DFT results

Crystal & Space group & lab value & Functional & Remark & Heat of formation [eV per atom] \\
\hline
Ba2IBr3 & P-4m2 & - & HSE & doubtful: it includes the strain energy of another functional's geometry & -2.40 \\
GaLuRb2Br6 & #148 & - & r²SCAN & - & -1.87 \\
CuRuCaSi2 & #119 & - & r²SCAN & - & -0.55 \\
ZnTe & F-43m & formation enthalpy = -119.2 kJ/mol (experimental value from handbooks) & HSE & doubtful: it includes the strain energy of another functional's geometry & -0.61 \\
Bi3O4Cl & #123 & - & SevenNet-0 (machine-learned potential) & - & -1.31 \\
MoNb3Si2Ge2 & #25 & - & HSE & - & -0.29 \\
VTa3N2 & #156 & - & PET-OMat-S (machine-learned potential) & - & -0.85 \\
GaBP2 & #115 & - & r²SCAN & - & -0.27 \\
ordered Al0.5In0.5Te & #23 & - & MS0 & - & -0.19 \\
Sn3TiC4 & #156 & - & PET-MAD-S 1.6 (machine-learned potential) & - & 0.48 \\
Zn2CdSSe2 & #119 & - & MS2 & doubtful: it includes the strain energy of another functional's geometry & -0.65 \\
Au2AgLiNa2C6 & #5 & - & r²SCAN+D4 & doubtful: it includes the strain energy of another functional's geometry & 0.26 \\
SnHfPd6 & #225 & - & r²SCAN & - & -0.68 \\
Co2MoTi & #65 & - & MACE-MPA-0 (machine-learned potential) & - & -0.12 \\
ordered In0.5Al0.5Sb & #21 & - & LDA & doubtful: it includes the strain energy of another functional's geometry & 0.01 \\
ordered ScTe0.5Se0.5 & #187 & - & LDA & - & -1.49 \\